Calculated properties

## PdNiGeSi (Pm)
r²SCAN results
density of states within about 0.2 eV of the Fermi energy: 0.266 states/eV per atom

## Al2EuSb4 (Pnma, orthorhombic)
PBE+U results
atomic volume: 30.4 A^3/atom

## VNbTi2O8 (Immm, orthorhombic), (010) plane strained biaxially by -2.4%
PBE results
density of states within about 0.4 eV of the Fermi energy: 0.335 states/eV per atom
spin polarization P close to the Fermi level: 74.46 %
maximum local spin moment: 1.621 Bohr magnetons

## Ho3YN4 (Pm-3m, cubic)
PBEsol results
calculated bandgap energy: 0.00 eV

## molybdomenite (lead selenite)
rVV10 results
calculated bandgap energy: 2.72 eV
measured: band gap 3.17 eV

## MgZnO2 (Cm), -0.75% biaxial strain in the (001) plane
LDA results
atomic volume: 11.5 A^3/atom

## GeSi2 (Imm2, orthorhombic), under biaxial strain of +1.6% in the (001) plane, other dimensions fixed
Tersoff (force field) results
lowest optical phonon frequency at Γ (imaginary shown as negative): 151.8 cm⁻¹

## Ge3Si3N8 (C2, monoclinic)
PBEsol results
formation energy: -0.66 eV/atom

## Au2CuAl (I-4m2)
PET-MAD-S 1.6 (machine-learned potential) results
atomic volume: 15.2 A^3/atom

## CaCu5-type Co5La (P6/mmm, hexagonal), (0001) plane strained biaxially by -2%
SevenNet-l3i5 (machine-learned potential) results
strain-induced change in total energy: 6.031 meV/atom
avg. in-plane stress (+ = tension): -3.417 GPa

## MoWSe3Te (P3m1, trigonal), under uniaxial strain of -2.25% in the [1-100] direction
GW (G0W0@LDA) results
remark: doubtful
calculated bandgap energy: 0.31 eV

## carbon (Fd-3m, cubic)
PBE results
atomic volume: 5.7 A^3/atom
measured: volume 5.67 Å³/atom (293 K, diffraction)